Simulation summary

Calculations on rhombohedral InAl4AsSb4 (space group R3m, rhombohedral) (+1.5% uniaxial strain parallel to [11-20]) with CHGNet 0.3.0 (machine-learned potential) yield an average volume per atom of 29.6 Å3/atom. Calculations on rhombohedral ordered NbGa0.5Al1.5 (space group R-3m, rhombohedral) (pressurized to 9 GPa) with MACE-MPA-0 (machine-learned potential) yield an average volume per atom of 15.3 Å3/atom. Calculations on rhombohedral Ba3La4O9 (space group R32, rhombohedral) with r2SCAN yield an average volume per atom of 19.8 Å3/atom. Calculations on rhombohedral La2AsTe (space group R-3m, rhombohedral) with r2SCAN yield an average volume per atom of 32.0 Å3/atom. With PBEsol, we obtain for Pb3Sn2SeTe4 (space group R-3m) (+1.6% biaxial strain in the (11-20) plane) an average volume per atom of 32.1 Å3/atom. Calculations on tetragonal Al2TeSe4 (space group I4/m, tetragonal) ((001) biaxial strain, ε = +2%) with r2SCAN yield an average volume per atom of 27.8 Å3/atom. With MS2, we obtain for cubic CsKTe (space group F-43m, cubic) an average volume per atom of 53.1 Å3/atom. With r2SCAN, we obtain for chalcopyrite copper aluminum diselenide (space group I-42d, tetragonal) ((100) biaxial strain, ε = +1%) an average volume per atom of 21.8 Å3/atom. Experimentally, unstrained CuAlSe2 (I-42d) has a volume of 21.54 Å³/atom (diffraction). Calculations on rhombohedral Mg2InSbO6 (space group R3, rhombohedral) with LDA yield an average volume per atom of 11.0 Å3/atom. Calculations on cubic Nb3Au (space group Pm-3n, cubic) with HSE06 yield an average volume per atom of 17.6 Å3/atom. Measurements on it find a volume of 17.73 Å³/atom (diffraction). Calculations on tetragonal LaPdGaN (space group P4/nmm, tetragonal) with r2SCAN yield an average volume per atom of 17.6 Å3/atom. Calculations on orthorhombic Y2PtSi (space group Amm2, orthorhombic) with PBEsol yield an average volume per atom of 21.6 Å3/atom. Calculations on monoclinic In3GaP2Sb2 (space group Cm, monoclinic) (pressurized to 2 GPa) with r2SCAN yield an average volume per atom of 27.7 Å3/atom. With HSE06, we obtain for monoclinic Ta3NbAs4Se4 (space group Pm, monoclinic) an average volume per atom of 19.0 Å3/atom. With SevenNet-l3i5 (machine-learned potential), we obtain for tetragonal Mg4Co (space group I4/m, tetragonal) an average volume per atom of 19.1 Å3/atom. With HSE06, we obtain for GaB4N4Sb (space group Imm2) an average volume per atom of 9.2 Å3/atom. With LDA, we obtain for h-boron nitride (space group P6_3/mmc, hexagonal) ((0001) biaxial strain, ε = -2.4%) an average volume per atom of 8.2 Å3/atom. Measurements on unstrained BN (P63/mmc) find a volume of 9.04 Å³/atom (diffraction). Calculations on cubic MgPbF6 (space group Fm-3m, cubic) with LDA yield an average volume per atom of 15.9 Å3/atom. When MgPbF6 (R-3) is measured, the volume is 13.88 Å³/atom (diffraction). With r2SCAN, we obtain for D019 WCo3 ((0001) biaxial strain, ε = -1%) an average volume per atom of 11.2 Å3/atom. Experiment gives unstrained WCo3 (P63/mmc) a volume of 11.69 Å³/atom (diffraction). Calculations on rhombohedral MgCd3S2Se2 (space group R3m, rhombohedral) ((0001) biaxial strain, ε = -2%) with HSE06 yield an average volume per atom of 20.5 Å3/atom. With GFN1-xTB (tight binding), we obtain for WCo3Si4 (space group R3) an average volume per atom of 13.0 Å3/atom. Calculations on cubic TaNbMoAu (space group F-43m, cubic) with r2SCAN yield an average volume per atom of 17.2 Å3/atom. Calculations on orthorhombic TiMoC (space group Pmn2_1, orthorhombic) with r2SCAN yield an average volume per atom of 12.5 Å3/atom. Calculations on InAlBi2 (space group I-42d) with r²SCAN+SOC yield an average volume per atom of 35.5 Å3/atom.